DFT results

crystal	space group	system	functional	remark	result	measured
RbO3Cl	R3m	-	DFT (PBEsol)	without LO-TO splitting	highest zone-center phonon 899 cm⁻¹	-
211 MAX phase Nb2AlC	-	P = 2 GPa	DFT (PBEsol)	-	density of states within about 0.2 eV of the Fermi level 0.390 states/eV per atom	-
InGaB2N4	I-4	-	PW91	-	computed band gap 2.8 eV	-
MnP-type nickel monosilicide	Pnma	-	r2SCAN meta-GGA	-	volume 12 Å³ per atom	volume 12.15 Å³/atom (diffraction)
NbIr	Pmma	-	DFT (PBEsol)	-	density 15.14 g/cm³; mean distance to the nearest neighbour 2.743 Å; lattice constant a 4.556 Å; lattice constant b 2.819 Å; lattice constant c 4.871 Å; mean distance from the Nb site to its 12 nearest neighbours 2.814 Å	NbIr (L1_0, P4/mmm): density 15.2 g/cm³
Pt2CuAl	P4/mmm	-	MACE-MPA-0 (machine-learned potential)	-	volume 14 Å³ per atom	-
B6P	R-3m	-1.2% biaxial strain in the (0001) plane	DFT (PBEsol)	-	electron effective mass 0.38 electron masses	-
Na4HCl3	Pm-3m	-	DFT (PBEsol)	-	electron effective mass 0.61 electron masses	-
ordered Sc0.5Ga0.5N	P3m1	(0001) biaxial strain, ε = -3%	DFT (PBEsol)	-	transverse speed of sound in a polycrystal 3.373 km/s; elastic Debye temperature 488.8 K	-
loellingite iron diarsenide	-	-	LAK	-	computed band gap 0.8 eV	band gap 0.2 eV (marcasite/loellingite type, 300 to 550 K, thermal gap, from slope Eg/2kT, resistivity vs temperature)
KO3Br	R3m	+1.2% biaxial strain in the (0001) plane	DFT (PBEsol)	-	hole mass (harmonic mean over directions) 1.718 m_e; energy relative to the unstrained cell 0.478 meV/atom; mean in-plane stress, positive in tension 0.536 GPa	-
In2AlP2Sb	I-4m2	in the unit cell of In2AlAs2Sb	r2SCAN meta-GGA	-	mean distance to the nearest neighbour 2.597 Å; mean distance from the P site to its 4 nearest neighbours 2.567 Å	-
B1 sodium hydride	-	-	DFT (PBEsol)	-	bulk modulus 24 GPa	bulk modulus 19.4 GPa (powder, high-pressure X-ray diffraction)
half-Heusler TiNiSi	-	-1.2% axial strain in the [001] direction	DFT-LDA	doubtful	hole mass (harmonic mean over directions) 1.062 m_e; uniaxial stress, positive in tension -2.931 GPa	-
half-Heusler lithium zinc arsenide	F-43m	-	r2SCAN+rVV10	-	electron effective mass 0.09 electron masses	-
β-Li3N	P63/mmc	-	DFT (PBEsol)	-	shear modulus (Hill average) 47.76 GPa; Young's modulus (Hill average) 116.3 GPa; elastic constant C11 132.3 GPa; elastic constant C12 52.77 GPa; elastic constant C13 16.92 GPa	-
TiRu3Nb2	P-3m1	-	MACE-MPA-0 (machine-learned potential)	without LO-TO splitting	highest zone-center phonon 201 cm⁻¹	-
NbC	P-6m2	on the lattice of MoC	DFT (PBEsol)	-	resistivity from phonons at 300 K (in the basal plane) 28.66 μΩ cm; resistivity from phonons at 300 K (along c) 26.70 μΩ cm; electron-phonon coupling constant λ 1.077; electrons' mean free path at 300 K 2.684 nm	unstrained NbC (Fm-3m): resistivity 35 μΩ cm (298 K), resistivity 20 μΩ cm, electron–phonon coupling constant 0.61
ordered Ba0.75Sr0.25Cl2	Pm-3m	-	PET-OMAD-S (machine-learned potential)	-	formation energy -2.6 eV per atom	-
hexagonal rhenium diboride	-	+1% strain along the [0001] axis, no transverse cell relaxation	WC	-	density of states within about 0.2 eV of the Fermi level 0.219 states/eV per atom	-
chalcopyrite CuAlS2	I-42d	-	DFT (PBEsol)	-	formation energy -0.8 eV per atom	-
TiAu	P4/nmm	in the unit cell of TiCu	DFT (PBEsol)	-	resistivity from phonons at 300 K (in the basal plane) 7.606 μΩ cm; resistivity from phonons at 300 K (along c) 17.50 μΩ cm; electron-phonon coupling constant λ 0.192; electrons' mean free path at 300 K 13.12 nm	-
rock-salt barium monotelluride	-	(110) biaxial strain, ε = -1%	DFT (PBEsol)	-	bulk modulus 34 GPa	unstrained BaTe (Fm-3m): bulk modulus 29.4 GPa
MgBe2N2	P-3m1	+1% axial strain in the [0001] direction	DFT (PBEsol)	without LO-TO splitting	highest zone-center phonon 773 cm⁻¹	-
InGaPAs	R3m	-	DFT (PBEsol)	-	formation energy -0.3 eV per atom	-
B2PN	Cm	-	DFT (PBEsol)	-	bulk modulus 229 GPa	-
rock-salt TiN	Fm-3m	+1% biaxial strain in the (110) plane	DFT (PBEsol)	-	phonon-limited resistivity at 300 K 15 μΩ cm	unstrained TiN (rock-salt, Fm-3m): resistivity 25 μΩ cm
wurtzite AlP	P63mc	-	DFT (PBEsol)	-	lowest optical phonon at the zone centre (negative if imaginary) 99.10 cm⁻¹; mean lattice thermal conductivity at 300 K 78.15 W/(m K); lattice thermal conductivity across the c axis at 300 K 78.44 W/(m K); mean lattice thermal conductivity at 300 K with a single isotope of each element 78.15 W/(m K)	AlP (F-43m): thermal conductivity 0.9 W/(cm K) (300 K); AlP (zincblende, F-43m): thermal conductivity 0.9 W/(cm K), or 90 W/(m K)
K4ZnP2	R-3m	-	DFT (PBEsol)	-	lowest optical phonon at the zone centre (negative if imaginary) 52.11 cm⁻¹; mean lattice thermal conductivity at 300 K 1.275 W/(m K); lattice thermal conductivity across the c axis at 300 K 1.371 W/(m K); lattice thermal conductivity along the c axis at 300 K 1.082 W/(m K); mean lattice thermal conductivity at 300 K with a single isotope of each element 1.281 W/(m K)	-
L12 PdCu3	Pm-3m	+1.6% biaxial strain in the (001) plane	MEAM (force field)	-	energy relative to the unstrained cell 2.350 meV/atom; mean in-plane stress, positive in tension 1.885 GPa	-
MgZn2Se3	I-4m2	-	DFT (PBEsol)	-	bulk modulus 59 GPa	-
zinc-blende indium(III) phosphide	F-43m	-	DFT-LDA	-	elastic constant C44 45.60 GPa; Poisson's ratio (Hill average) 0.294; Vickers hardness (empirical estimate) 5.121 GPa; longitudinal speed of sound in a polycrystal 4.883 km/s; transverse speed of sound in a polycrystal 2.637 km/s; elastic Debye temperature 300.4 K	C44 46 GPa (single crystal, 298 K), Poisson's ratio 0.36, Knoop hardness 535 kgf/mm², or 5.25 GPa (zincblende, 300 K), longitudinal speed of sound 5.13 km/s, transverse speed of sound 3.1 km/s (zincblende, 300 K), Debye temperature 321 K (zincblende, 300 K)